Simulation summary

[r2SCAN0] α-P4S3 [Pnma, #62]: heat of formation = -0.18 eV/atom; vs experiment: formation enthalpy = -53.5 kcal/mol, or -0.331 eV/atom (298 K)
[vdW-DF3-opt2] Co2VGa [Fm-3m]: cell volume per atom = 11.7 Å³ per atom; vs experiment: volume = 12.08 Å³/atom (diffraction)
[optB86b-vdW] ReB4 [P6_3/mmc, #194]: K0 = 311 GPa
[optB88-vdW] post-perovskite CaIrO3: K0 = 168 GPa; vs experiment: bulk modulus = 180.2 GPa (powder, in situ x-ray diffraction under pressure)
[PBE+D3] MnI2 [P-3m1] (remark: D3 may have made this false): lattice parameter a = 4.064 angstrom, cell length c = 6.701 angstrom; vs experiment: a = 4.168, c = 6.834 Å (hexagonal)
[LDA] MgCu2-type ScNi2: heat of formation = -0.57 eV/atom; vs experiment: formation enthalpy = -0.446 eV per atom (give or take 0.024, by direct synthesis calorimetry)
[r2SCAN] spinel ZnCr2Se4: lattice parameter a = 10.532 angstrom; vs experiment: a = 10.44 Å (spinel)
[RPBE, Reuss's bound, as under hydrostatic pressure] LiN3 [C2/m, #12]: K0 = 26 GPa; vs experiment: bulk modulus = 19.1 GPa (equation of state)
[PBE] rock salt AgBr: P-wave velocity = 2.83 km/s, transverse sound velocity = 1.17 km/s, Debye characteristic temperature = 135 K; vs experiment: longitudinal speed of sound = 3.06 km/s (low temperature, LA phonon velocity near zone centre), Debye temperature = 144 K
[revTPSS] Nd3Ga3Ge2O10S3 [P-62c]: heat of formation = -2.15 eV/atom
[rev-vdW-DF2] CoCr2O4 spinel: lattice parameter a = 8.290 angstrom; vs experiment: a = 8.331 Å (cubic spinel, 300 K, powder XRD)
[r2SCAN0] Pd2ZrGa [Fm-3m, #225]: heat of formation = -0.90 eV/atom
[LDA] NaCl-type SmS, valence configuration includes 4f: theoretical bandgap energy = 0.00 eV; vs experiment: band gap = 0.2 eV (semiconducting, 4f-5d separation)
[LAK] cristobalite-like BPO4: lattice parameter a = 4.338 angstrom, cell length c = 6.658 angstrom; vs experiment: a = 4.341, c = 6.653 Å (H0_7)
[PBE0] La2O2(SO4) [C2/c]: cell volume per atom = 13.8 Å³ per atom
[r2SCAN0] lakargiite (CaZrO3): K0 = 172 GPa; vs experiment: bulk modulus = 154 GPa (high-pressure diffraction)